First-principles data

Calculations on KScGe2O6 (space group C2/c) with DFT-r2SCAN yield a formation enthalpy of -2.4 eV/atom.
With DFT-r2SCAN, we obtain for wurtzite-derived cadmium germanium nitride a volume of 13 Å3/atom.
In experiments on AlTa4C3 (P63/mmc), the density is 12.92 g/cm³ (α, theoretical density from lattice parameters). Calculations on AlTa4C3 MAX phase with DFT-r2SCAN yield a mass per unit volume of 12.78 g/cm^3, an E_compound − E_competing phases of 4 meV per atom, a cohesive energy of 7.94 eV/atom and a DOS(EF) of 0.35 per eV per atom.
Calculations on cubic MgY2Te4 (space group Fd-3m) with ensemble Monte Carlo (on r2SCAN's valleys corrected by HSE06) yield a mean electron velocity over the first 50 nm of travel (E = 100 kV/cm) of 1.27 10⁷ cm/s and an electron drift velocity vd at E = 100 kV/cm of 1.06 10⁷ cm/s.
With HSEsol, we obtain for Ag2Al2Te3Se (space group C2) an electronic dielectric constant of 7.01, a lowest optical phonon frequency at Γ of 34 cm^-1 and a top of the phonon spectrum at Γ with the LO–TO correction applied of 360 cm^-1.
Calculations on YAlTeO6 (space group P312) (temperature: 300) with DFT-HSE06 yield a κph at 300 K along the most thermally conductive direction, from the BTE at the HSE06 level of 13.62 W/m·K, a κL,avg (300 K, isotopically pure, BTE, HSE06) of 12.72 W/m·K, a relative weight of the four-phonon channel in the scattering of phonons that carry heat, from HSE06-based Boltzmann transport at 300 K of 2.8 %, a HSE06 BTE mean free path Λ50 at 50% thermal conductivity accumulation at 300 K of 47.7 nm, a phonon thermal conductivity along a at 300 K from the BTE with HSE06 force constants of 13.62 W/m·K and a κ_lat along the b axis at 300 K from the phonon Boltzmann equation in HSE06 of 13.62 W/m·K.
With HSE06 with spin-orbit coupling where it matters, over all directions, we obtain for Zn2BeO3 (space group Cmc21) an electron band mass of 0.35 m₀.
Calculations on tetragonal VHfSi (space group P4/nmm) with DFT-r2SCAN yield a resistivity ρ at 300 K of 15 micro-ohm cm.
With DFT-r2SCAN, we obtain for rhombohedral AlRh3Y2 (space group R-3m) a mass per unit volume of 8.00 g/cm^3, an E_compound − E_competing phases of 24 meV per atom, a cohesive energy of 5.64 eV/atom and a DOS(EF) of 0.42 per eV per atom.
With DFT-r2SCAN, we obtain for a hexagonal Bi2Mn2Ba2O(11-20) slab (space group P6_3/mmc) a γ_surf of 0.7 J m⁻².
As measured, Nb2CaO4 (Pbcm) has a volume of 12.55 Å³/atom (diffraction). With PBE0, we obtain for orthorhombic Nb2CaO4 (space group Pbcm) a volume of 12 Å3/atom.
Calculations on monoclinic GeSiS3 (space group P2_1/c) with DFT-r2SCAN yield a bulk modulus B0 of 14 GPa.